| Formula | Symmetry | System | Functional | Remark | Result | measured |
|---|---|---|---|---|---|---|
| Sr2V2O7 | C2/m, #12 | - | MS2 | - | theoretical energy gap 3.73 eV | Sr2V2O7 (P-1): band gap = 2.97 eV (powder, UV-visible absorption edge) |
| NiAgCu2 | P2/m, #10 | - | PBEsol | - | heat of formation 0.14 eV/atom | - |
| Te3Se4 | C2/m, #12 | at 6 GPa | r²SCAN+D4 | - | density of states within about 0.2 eV of the Fermi energy 0.349 states/eV per atom | - |
| CaGe4O9 | C2, #5 | - | HSEsol | - | theoretical minimum direct band gap 5.035 eV | - |
| HfSTe | P21/m | - | rMS-RPBEl | doubtful: it includes the strain energy of another functional's geometry | heat of formation -1.17 eV/atom | - |
| CdSnSTe | P2_1/m, #11 | - | PBEsol | - | a 7.127 angstrom; b-axis lattice constant 4.151 angstrom; lattice constant c 7.203 angstrom; crystallographic density D_x 6.462 g/cc; average nearest-neighbor distance 2.826 angstrom | - |
| FeRh2In3 | P4/mmm, #123 | - | PET-OMat-S (machine-learned potential) | not the ground state | B_0 116 GPa | - |
| GaAl3P3As | R3m, #160 | with the lattice vectors of GaAl3P3Sb | PBEsol | doubtful | average electron effective mass 0.33 m_e | - |